Within WC, Mg2GeSiO6 (Cc, No. 9) is found to have a mean electron mass of 0.41 electron masses.
Hg2SSe (P3m1, No. 156) was studied in PBEsol, where its density equals 7.829 g/cm³, its mean distance to the nearest neighbour equals 2.591 Å, its lattice constant a equals 4.247 Å, its lattice constant c equals 20.86 Å and its mean distance from the Hg site to its 4 nearest neighbours equals 2.604 Å.
HfZrS3Se (P3m1) (-1% uniaxial strain along [0001]) was studied in LDA, where its hole mass (harmonic mean over directions) equals 0.276 m_e.
Within HSE06@PBE, a nanosheet of BiInSTe2 is found to have a computed smallest direct gap of 1.484 eV.
Al4TeSe2S (P3m1, No. 156) was studied in MACE-MPA-0+D3(BJ) (machine-learned potential) (remark: without LO-TO splitting), where its top optical phonon equals 416 cm⁻¹.
Fe2TaSc (Fm-3m, No. 225) (with the lattice vectors of TiTaFe2) was studied in PBEsol, where its mean Fermi velocity equals 2.757 10⁵ m/s, its shear modulus (Hill average) equals 105.3 GPa, its Young's modulus (Hill average) equals 276.4 GPa, its elastic constant C11 equals 441.0 GPa, its elastic constant C12 equals 149.1 GPa and its elastic constant C44 equals 84.40 GPa.
Within PBEsol, a nanosheet of Ga2TeSe (+4.5% uniaxial strain along the shortest lattice vector) (remark: doubtful) is found to have an electron affinity of 4.68 eV.
Within PBE, Ba2AlTaO6 (P4/mmm) (remark: without LO-TO splitting) is found to have a top optical phonon of 675 cm⁻¹.
Ag5FCl4 (I4/mmm) (on the lattice of Ag5FBr4) was studied in PBEsol, where its computed smallest direct gap equals 1.052 eV.
Within PBEsol, FePdCo2 (I4/mmm) (+2.4% biaxial strain in the (001) plane, other dimensions held) is found to have a density of states within about 0.2 eV of the Fermi level of 1.024 states/eV per atom, a mean Fermi velocity of 3.149 10⁵ m/s, a spin polarisation near the Fermi level of -71.31 %, a largest spin moment on one atom of 2.833 μB, an energy relative to the unstrained cell of 18.50 meV/atom and a mean in-plane stress, positive in tension of 9.834 GPa.
SnNaHBr2 (P4/mmm, No. 123) was studied in PBE, where its density equals 3.553 g/cm³, its mean distance to the nearest neighbour equals 2.709 Å, its lattice constant a equals 5.897 Å, its lattice constant c equals 4.067 Å and its mean distance from the H site to its 2 nearest neighbours equals 2.033 Å.
Within GFN1-xTB (tight binding), 2H-WSe2 (+3% uniaxial strain parallel to [11-20]) is found to have a computed band gap of 1.36 eV. As measured, unstrained WSe2 (P63/mmc) has a band gap of 1.16 eV (single crystal, indirect, photocurrent spectroscopy).
Within LDA, WCdMg2Te6 (Pmmn, No. 59) is found to have a computed band gap of 0.00 eV.
MoTi (R-3m, No. 166) was studied in PBE, where its volume equals 16.4 Å³ per atom.
Within RPBE, HfSiC2 (P3m1) (on the lattice of TiSiC2) is found to have a computed band gap of 0.65 eV.
Within PBEsol, Na3SbTe4 (Pm-3m) is found to have a lowest optical phonon at the zone centre (negative if imaginary) of -49.03 cm⁻¹.
NbTaAl2S8 (C2, No. 5) (biaxial ε_∥ = +1.5%, (001) plane) was studied in PBEsol, where its energy relative to the unstrained cell equals 1.132 meV/atom and its mean in-plane stress, positive in tension equals 0.589 GPa.
Within PBE+D3(BJ), Sb4S3Te3 (C2/m, No. 12) (biaxial ε_∥ = +1.5%, (100) plane) is found to have a lattice constant a of 19.84 Å, a lattice constant b of 4.133 Å, a lattice constant c of 7.009 Å, a density of 5.601 g/cm³, a mean distance to the nearest neighbour of 2.782 Å and a shortest distance from Sb to its first shell of neighbours of 2.607 Å.
Within PBEsol, Pb6SeTe5 (P2/m, No. 10) (remark: doubtful) is found to have a hole mass (harmonic mean over directions) of 0.097 m_e.
Within PBE, Al2Zn2O5 (P6_3/mmc, No. 194) is found to have a hole mass (harmonic mean over directions) of 1.140 m_e.
Within LDA, CuTlAl (Fmmm) is found to have a lowest optical phonon at the zone centre (negative if imaginary) of 28.44 cm⁻¹.
Within PBE+D3(BJ), PdTeSe (P3m1) (+1.5% biaxial strain in the (0001) plane) is found to have a volume of 21.7 Å³ per atom.
Within LDA, 3R-MoSSe (R3m, No. 160) (+3% strain along [11-20], no Poisson relaxation) is found to have a computed band gap of 0.61 eV. Experimentally, MoSSe (P3m1) has an optical gap of 1.78 eV (film, 1 layer, 0 K, photoluminescence of the neutral exciton).
Within PBEsol+D3(BJ), ZnLi2GeO4 (C2/m, No. 12) is found to have a volume of 8.7 Å³ per atom.
Al2B4N3As3 (P3m1, No. 156) was studied in rev-vdW-DF2, where its energy of formation equals 0.16 eV per atom.
MoCaSe2Cl (I-4m2, No. 119) (with the lattice vectors of CaMoS2Cl) was studied in r2SCAN, where its computed band gap equals 0.00 eV.
Within PBE, Mg8S4Se3Te (P3m1) (+2.25% biaxial strain in the (0001) plane) is found to have a mean electron mass of 0.23 electron masses.
1T-HfSe2 was studied in GW (G0W0@PBE), where its computed band gap equals 0.93 eV. Experiment gives it a band gap of 1.13 eV.
Within HSE06@PBE, GaIn3Te4 (P3m1, No. 156) (biaxial ε_∥ = -3%, (0001) plane) is found to have a computed band gap of 1.22 eV.
Within WC, TiC (P6_3/mmc, No. 194) is found to have a density of states within about 0.2 eV of the Fermi level of 0.134 states/eV per atom.
GeGa2Te4 (R-3m, No. 166) was studied in rev-vdW-DF2, where its density of states within about 0.2 eV of the Fermi level equals 0.417 states/eV per atom.
Within PBE, PtCrK4F12 (R-3m, No. 166) (biaxial ε_∥ = +1.5%, (0001) plane) is found to have a net moment of 0.11 μB per atom.